BC8 elemental tin, uniaxially strained by -2% along [001] by DFT (PBEsol) => theoretical band-gap energy 0.0 eV; vs experimental value: unstrained Sn (Fd-3m): band gap = 0 eV (at an unstated temperature)
LaMg<sub>2</sub>O<sub>6</sub>Ta (C2/m) by DFT (PBE) => electron effective mass 0.58 m0
Hf<sub>2</sub>O<sub>7</sub>Sb<sub>2</sub> (Fd-3m) by r2SCAN meta-GGA => formation enthalpy -2.5 eV/atom
GeSe (germanium(II) selenide), sheet, ε<sub>yy</sub> = +1.6%, other strain components zero, y in-plane and ⊥ shortest lattice vector by LAK (remark: doubtful) => directionally averaged hole effective mass (harmonic mean) 1.635 m0
Cs<sub>2</sub>Pt<sub>3</sub>S<sub>2</sub>Se<sub>2</sub> (Fmm2), +1% biaxial strain parallel to (001) by DFT (PBEsol) => atomic volume 28 Å3/atom
1T-SSeSn, -2.4% biaxial strain parallel to (0001) by PBEsol+D3(BJ) => theoretical band-gap energy 0.5 eV; vs experimental value: SSeSn (alloy, P-3m1): band gap = 1.59 eV (nanostructure, diffuse reflectance)
marcasite-type osmium diantimonide, uniaxially strained by +1% along [100] by GLLB-SC => directionally averaged hole effective mass (harmonic mean) 0.383 m0
Al2PAs (P3m1) by B3LYP => theoretical band-gap energy 3.1 eV
CsKMnO<sub>3</sub> (Cmcm) by PBE+U => largest on-site spin moment 3.020 μB
HfTa2Nb2Si5 (R3m) by SevenNet-0 (machine-learned potential) (remark: doubtful: it relaxed to a cell whose proportions differ from the given one's by over 8%) => incompressibility 145 GPa
As<sub>8</sub>Ga<sub>7</sub>Sb (Pm) by DFT (PBEsol) => atomic volume 24 Å3/atom
Cu<sub>2</sub>InO<sub>4</sub>Sc (C2/m), -3% biaxial strain parallel to (001) by DFT-LDA => lattice parameter a 11.14 Å, length of lattice vector b 3.126 Å, cell parameter along the c axis 5.735 Å, D<sub>calc</sub> 5.856 g/cm3, average nearest-neighbor distance 1.861 Å, distance from indium to the closest atom in its first coordination shell 2.126 Å